Crystal & Symmetry & Case & Theory & Remark & Result & expt. \\
\hline
NbGe$_{2}$ (niobium digermanide) & I4/mmm, no. 139 & -1.5% biaxial strain in the (001) plane & vdW-DF2 & - & density of states within about 0.2 eV of the Fermi level 0.357 states/eV per atom; mean Fermi velocity 6.253 10⁵ m/s; energy relative to the unstrained cell 6.413 meV/atom; mean in-plane stress, positive in tension -3.708 GPa & - \\
La$_{2}$Rh$_{2}$PdSn$_{3}$ intermetallic & Amm2, no. 38 & +1% biaxial strain in the (001) plane & r²SCAN & - & density of states within about 0.2 eV of the Fermi level 0.616 states/eV per atom; energy relative to the unstrained cell 1.604 meV/atom; mean in-plane stress, positive in tension 1.021 GPa & - \\
CaLaPt$_{2}$Ni$_{6}$B$_{2}$ & P6/mmm, no. 191 & +2% biaxial strain in the (0001) plane, other dimensions held & GGA-PBEsol & - & reflectance at 589 nm 58.21 %; refractive index at 589 nm 3.313; extinction coefficient at 589 nm 3.620; refractive index at 193 nm 1.412; extinction coefficient at 193 nm 1.757 & - \\
HfH$_{2}$S$_{2}$ & C2/m, no. 12 & - & r2SCAN+D3(BJ) & doubtful & mean electron mass 0.60 electron masses & - \\
hexagonal close-packed nickel & - & -3% biaxial strain in the (10-10) plane & GGA-PBEsol & - & volume 10.1 Å³ per atom & unstrained Ni (Fm-3m): volume 10.94 Å³/atom (diffraction) \\
BiTaO$_{4}$ (bismuth tantalate) & I4$_{1}$/amd, no. 141 & - & LAK & - & mean electron mass 0.52 electron masses & - \\
Ni2GeO4 & Fd-3m & -3% uniaxial strain along [110] & r²SCAN & - & volume 9.8 Å³ per atom & - \\
rubidium cobalt gallium fluoride RbCoGaF$_{6}$ & P$\bar{3}$1c, no. 163 & - & r²SCAN & - & largest spin moment on one atom 2.692 μB; energy relative to the P312 order -0.032 meV/atom & - \\